| Compound | Symmetry | System | experimental value | Method | Remark | Result |
|---|---|---|---|---|---|---|
| InAlN2 | P3m1 | -2% biaxial strain in the (0001) plane | - | DFT-PBE | - | relative change in the (0001) interplanar spacing 1.066 % |
| orthorhombic Ag3Sn | - | - | volume = 18.49 Å³/atom (diffraction) | BLYP | - | V/N 21.2 Å³/atom |
| Mo1 Se2 Te2 W1 | P-6m2 | +2.4% biaxial strain in the (0001) plane, other dimensions held | - | HSE06@PBE | doubtful: the step to a band edge, which was taken from another method's bands, may not hold here | calculated bandgap 0.75 eV |
| Mg3 Se1 Te2 | I-4m2 | - | - | DFT-PBEsol | without LO-TO splitting | maximum zone-center phonon frequency (no LO-TO splitting) 294 1/cm |
| C2 Si1 Ti1 | P3m1 | -3% uniaxial strain along [0001] | - | GW (G0W0 from PBE) | doubtful: the step to a band edge, which was taken from another method's bands, may not hold here | calculated bandgap 1.78 eV |
| Nb3CrC2 | Cm | - | - | DFT-PBEsol | - | E_form -0.38 eV per atom |
| WS2 (tungsten sulfide) | P63/mmc | +0.8% biaxial strain in the (0001) plane | - | GFN1-xTB (tight binding) | - | strain energy 1.596 meV atom⁻¹; mean in-plane stress (negative in compression) 1.843 GPa |
| Ba1 O3 Si1 | Amm2 | - | - | DFT-PBEsol | - | calculated direct gap Eg,dir 3.412 eV |
| AuGaO2 (gold gallium oxide) | P3m1 | - | - | DFT-PBE | doubtful | near-Fermi-level density of states (DOS, window half-width ≈ 0.2 eV) 0.329 states/eV per atom |
| B2 AlCo | Pm-3m | - | - | WC | doubtful: the average over energy may be far from the value at the Fermi level itself, and can even change the other way | near-Fermi-level density of states (DOS, window half-width ≈ 0.2 eV) 0.505 states/eV per atom |
| Sc2LuAlO6 (scandium lutetium aluminum oxide) | R3 | - | - | MACE-MPA-0 (machine-learned potential) | - | E_form -3.54 eV per atom |
| KCoO2 (potassium cobalt oxide) | Cmme | - | KCoO2 (P4/nmm): volume = 14.36 Å³/atom (diffraction) | DFT (LDA) | - | V/N 13.1 Å³/atom |
| ordered CdS0.5Se0.5 | R3m | - | - | DFT-PBEsol | - | reciprocal of the direction-averaged inverse hole effective mass 0.189 m_e |
| W-Ta compound W3Ta5 | P2/m | on the lattice of W3Mo5 | - | PW91 | - | calculated bandgap 0.00 eV |
| NaAu4Sb2 (sodium gold antimonide) | R-3m | - | - | DFT-r2SCAN | - | V/N 22.8 Å³/atom |
| wurtzite SiGe | P63mc | - | Si0.5Ge0.5 (diamond-type random alloy, Fd-3m): highest zone-centre phonon = 490 cm⁻¹ (film, 300 K, Raman scattering) | DFT (LDA) | without LO-TO splitting | maximum zone-center phonon frequency (no LO-TO splitting) 413 1/cm |